Y3Ag2AuCu3In3 [Imm2] by SOGGA => atomic volume 18.8 Å³/atom
FeB [Cmcm], -1.2% biaxial strain in the (001) plane by PBEsol => atomic volume 7.7 Å³/atom [measured: unstrained FeB (Pnma): volume = 8.23 Å³/atom (300 K, diffraction)]
HfW2C2 [Immm] by HSE12s+SOC => atomic volume 12.9 Å³/atom
V2Pd [C2/m] by PBEsol => atomic volume 13.5 Å³/atom
TaPd5 [Cmmm] by r²SCAN => atomic volume 15.2 Å³/atom
CaSbO2Cl [P21/m], biaxial ε_∥ = -2%, (001) plane by r²SCAN => atomic volume 18.6 Å³/atom
ScZrP [P4/nmm] by MS-PBEl => atomic volume 19.2 Å³/atom
r-boron nitride by LDA => atomic volume 8.6 Å³/atom [measured: BN (F-43m): volume = 5.91 Å³/atom (diffraction)]
La3YSc4Sb4 [I4mm] by HISS => atomic volume 27.7 Å³/atom
FrCs2TaO4 [I-42m] by PET-MAD-S 1.6 (machine-learned potential) => atomic volume 26.2 Å³/atom
Co2PtPdSi2 [P4mm], +1.5% uniaxial strain along [110] by PET-OMat-S (machine-learned potential) => atomic volume 13.0 Å³/atom
Al2In2PAsSb2 [Fmm2] by HSE06 => atomic volume 27.9 Å³/atom
TaZrN2 [Pmc21] by OFR2 => atomic volume 13.7 Å³/atom
Rb2KTlCl4 [P2/m] by LDA => atomic volume 30.6 Å³/atom
Cd3HgTl4Cl4 [I-42m] by r²SCAN => atomic volume 29.7 Å³/atom
Ti3Ag [Pm-3n], biaxial ε_∥ = -2%, (001) plane by PET-OMat-S (machine-learned potential) => atomic volume 16.5 Å³/atom [measured: unstrained Ti3Ag (P4/mmm): volume = 17.31 Å³/atom (diffraction)]